Simulation summary

According to r2SCAN+rVV10, Al(OH)F2·H2O in C2/m, monoclinic has a volume of 9 Å³ per atom.

At the DFT-r2SCAN level, Hg5Ga2Ge2Se11 in P1, triclinic shows a volume of 28 Å³ per atom.

At the DFT-PBE level, Y2HgF7 in C2/m, monoclinic shows a volume of 15 Å³ per atom.

At the DFT-r2SCAN level, Ba7In2Se6F8 in C2/m, monoclinic shows a volume of 24 Å³ per atom. Experiment gives Ba7In2Se6F8 (C2/m) a volume of 23.82 Å³/atom (153 K, diffraction).

According to r2SCAN+U, Na2CoFeO4 in R-3m, rhombohedral has a volume of 10 Å³ per atom.

At the r2SCAN+rVV10 level, Zn4TlAs3 in Amm2 shows a volume of 22 Å³ per atom.

According to DFT-r2SCAN, CsTiVF6 in Imma, orthorhombic has a volume of 16 Å³ per atom.

At the r2SCAN+rVV10 level, FeTaSe3 in P21/m shows a volume of 22 Å³ per atom.